First-principles data

At the HISS level, CaAgF3 (space group No. 161) shows a calculated energy band gap of 5.31 eV.

According to HISS, a Sc6NiZn5(010) slab (space group No. 65) (t_film = 20.8 Å) has a calculated energy band gap of 0.00 eV.

At the HSE06 level, a Ti4RhAg(110) slab (space group No. 123) (t_film = 8.5 Å) shows a calculated energy band gap of 0.00 eV.

According to r2SCAN, RbK2V3Cl18 (space group No. 44) has a calculated energy band gap of 0.95 eV.

According to r2SCAN+rVV10, a hexagonal CsVCl3(11-20) slab (t_film = 7.2 Å) (remark: not the ground state) has a calculated energy band gap of 1.71 eV.

According to LDA, Cu2O3 (space group No. 43) (remark: doubtful: the gap is so narrow that the bands may be crossed or inverted) has a calculated energy band gap of 0.03 eV.

At the HSEsol+SOC level, an Ir2Pt(100) slab (space group No. 139) (t_film = 5.5 Å) shows a calculated energy band gap of 0.00 eV.

At the r2SCAN-L level, ordered Hf2.5Ti1.5Mo3 (space group No. 6) shows a calculated energy band gap of 0.00 eV.

According to LDA, a sheet of NbW2Mo2S10 (space group Cm) (2 layers) has a calculated energy band gap of 0.00 eV.

According to sX-LDA, a Ba2ZnSn(110) slab (space group No. 225) (t_film = 5.8 Å) has a calculated energy band gap of 0.00 eV.

According to PBEsol, a (110) slab of CaNbRh2 (thickness ≈ 9 Å, indices referred to the ordered cell, Li substituted for the outermost Ca) has a calculated energy band gap of 0.00 eV.

At the HISS level, a (100) slab of BaAgCuSb2 (with a thickness of about 7 Å, orientation given in the ordered crystal's own axes) shows a calculated energy band gap of 0.00 eV.

At the HSE06 level, a Ca4La2As3O2(101) slab (space group No. 139) (t_film = 8.9 Å) shows a calculated energy band gap of 0.00 eV.

According to r2SCAN+SOC, an Ac2S2Te(10-11) slab (space group No. 164) (t_film = 11.1 Å) has a calculated energy band gap of 1.36 eV.

According to PBEsol, a Rh8In(110) slab (space group No. 139) (t_film = 11.5 Å) has a calculated energy band gap of 0.00 eV.

According to HSEsol, Ta3W3Mo (space group No. 160) has a calculated energy band gap of 0.00 eV.

At the r2SCAN+D3(BJ) level, Hf3S4SeTe (space group No. 8) shows a calculated energy band gap of 0.37 eV.

According to PBEsol, the (100) surface of HgZnTe2 (space group Pna21) (7.7 Å film) has a calculated energy band gap of 1.12 eV.

According to HSEsol, a RhNi(100) slab (space group No. 141) (t_film = 3.6 Å) has a calculated energy band gap of 0.00 eV.

At the PBEsol+DMFT level, Pd3Te2 (space group No. 155) shows a calculated energy band gap of 0.00 eV.

According to HISS, a pyrite-type GeN2(001) slab (t_film = 11.7 Å) has a calculated energy band gap of 2.96 eV.

At the LDA level, an ordered PbSe0.5Te0.5(100) slab (space group No. 141) (t_film = 6.3 Å) shows a calculated energy band gap of 1.18 eV. Measurements on bulk PbSe0.5Te0.5 (alloy, Fm-3m) find a band gap of 0.3 eV (300 K, optical gap).

At the MVS level, PdAg5Sn2 (space group No. 156) shows a calculated energy band gap of 0.00 eV.

At the r2SCAN+rVV10 level, a TiCoGe2(100) slab (space group No. 129) (t_film = 9.2 Å) shows a calculated energy band gap of 0.00 eV.